Computed values

compound  space group  case  method  computed minimum direct energy gap [eV]  observed
YSeF  P63mc  on the lattice of BiSeF  DFT (r2SCAN)  3.320  -
Ga2AlBP4  R3m, rhombohedral  (11-20) in-plane biaxial strain of -2.25%  DFT-PBEsol  0.706  -
cubic boron arsenide  F-43m, cubic  (110) in-plane biaxial strain of +2%  GFN1-xTB (tight binding)  3.033  unstrained BAs (F-43m): smallest direct gap 4.12 eV (298 K, ellipsometry)
CuAsN2  I-42d, tetragonal  using the CuPN2 cell parameters  hybrid DFT (HSE06)  2.662  -
In2STe2  Imm2, orthorhombic  -  hybrid DFT (HSE06)  1.912  -
AlB3As4  R3m, rhombohedral  pressurized to 8 GPa  hybrid DFT (HSE06)  1.756  -
GaAl2N3  Imm2, orthorhombic  -  r2SCAN+rVV10  3.831  GaAl2N3 (alloy, P63mc): band gap 4.87 eV (film, optical transmittance and reflectance)
NaBaAs  F-43m, cubic  using the NaBaSb cell parameters  PBEsol+SOC  0.887  -
MgPSe2Br  C2/m, monoclinic  -  hybrid DFT (HSE06)  1.386  -
MgCd3Zn2Se6  P3m1, trigonal  (11-20) in-plane biaxial strain of +1.6%  DD-r2SCANH  2.129  -
Lu2C3N6  R32, rhombohedral  +2.25% (10-10) biaxial strain, out-of-plane dimension fixed  hybrid DFT (HSE06)  4.917  -
GaAlN2  P3m1, trigonal  (10-10) in-plane biaxial strain of +2.4%  DFT (r2SCAN)  2.921  -
Rb2NaAuO  P4/mmm, tetragonal  using the K2NaAuO cell parameters  r2SCANh  1.387  -
NaLi2AcP2  P-3m1, trigonal  (0001) in-plane biaxial strain of -3%  hybrid DFT (HSE06)  1.688  -
Li2SiSSe2  Cmc2_1, orthorhombic  -  hybrid DFT (HSE06)  3.515  -
chalcopyrite zinc tin arsenide  I-42d, tetragonal  pressurized to 2 GPa  hybrid DFT (HSE06)  0.830  ZnSnAs2 (I-42d) at ambient pressure: band gap 0.7 eV